Calculated properties

## LiPrO2 [P21/c]
HSE06 results
remark: 4f levels left out
calculated least direct gap: 5.27 eV
calculated band gap with spin-orbit coupling: 4.95 eV

## BaWTeO5F2 [P21/c]
r²SCAN+rVV10 results
bulk modulus: 53 GPa

## Sr₂SiS₄ [#62]
HSE06 results
calculated band gap: 3.93 eV
observed: Sr2SiS4 (P21/m): optical gap 4.35 eV (roughly, the onset of absorption, at an unstated temperature, by diffuse reflectance, on a powder)

## Ag₈Ge₄TeSe₄S₇ [#1]
r2SCAN results
electron mass in the lightest direction: 0.12 mₑ
electron mass in the heaviest direction: 0.21 mₑ
electrons' distance to the next band at their edge: 0.89 eV
electrons' least distance to the next band, among the states near their edge: 0.77 eV
distance from the electrons' edge to the other spin's: 0.00 eV
hole mass in the lightest direction: 1.03 mₑ

## orthorhombic Bi2Se3 [Pnma]
r²SCAN+D4 results
bulk modulus: 28 GPa
observed: Bi2Se3 (rhombohedral tetradymite, R-3m): bulk modulus 53 GPa (300 K, high-pressure powder XRD)

## olivine-type NaGdGeO₄
HSE06 results
calculated band gap: 5.45 eV

## Sc₂RuGa₈(113) surface [#123]
RPBE results
adsorption energy of N by RPBE: -0.36 eV

## PrRh₂Zn₄(100) surface [#136]
r2SCAN results
work function: 3.36 eV

## Ba₂NiOsO₆ [#164]
r2SCAN results
volume: 13.3 Å³ per atom
observed: volume 13.36 Å³/atom (diffraction)

## CsCu₃O₂(0001) surface [#164]
r²SCAN+rVV10 results
remark: may be polar
surface energy: 0.75 J/m²

## Zn₁₂HfGe₅O₂₄ [#1]
r²SCANh results
calculated band gap: 3.73 eV

## Er₂Te₄O₁₁ [#15]
r2SCAN results
remark: 4f moments left out
magnetic moment: 0.00 μB per atom

## Ti₂V₂C₃ [#12], dilute-limit Cl incorporation
r2SCAN results
heat of solution of Cl on C's site: 0.85 eV
heat of solution of Cl on C's site at saturation: 3.45 eV
change of volume by one atom of Cl on C's site: 9.2 Å³

## KV₃O₇ [#59]
r2SCAN results
formation energy: -2.57 eV per atom

## KMgP [P4/nmm]
r2SCAN results
magnetic moment: 0.00 μB per atom

## Nd3WO6(BO3) [P63]
HSE06 results
remark: 4f moments left out
magnetic moment: 0.00 μB per atom

## Mg₇In₈CrF₄₀(122) surface [#2]
r2SCAN results
surface energy: 0.61 J/m²

## Rb₂PbO₂ [#2]
r2SCAN results
magnetic moment: 0.00 μB per atom

## VMoC(01-11) surface [#156]
the study of adsorption in HSE06 (starting from r²SCAN's structures) results
adsorption energy of H by HSE06: -1.22 eV
adsorption energy of N by HSE06: -1.84 eV
adsorption energy of H less that of N by HSE06: 0.62 eV

## Zn16VW7O32 [C2], (010) surface
r²SCAN+U results
surface energy: 0.34 J/m²

## InAsTe₃ [#160]
r²SCAN+rVV10 results
volume: 29.7 Å³ per atom

## Sr₄CaO₅ [#87]
HSE06 results
calculated least direct gap: 4.97 eV
calculated band gap with spin-orbit coupling: 4.86 eV

## ThTaGe₂(210) surface [#62]
r²SCAN+rVV10 results
surface energy: 1.49 J/m²

## Ta₂CrB₂ [#127]
r2SCAN results
volume: 11.3 Å³ per atom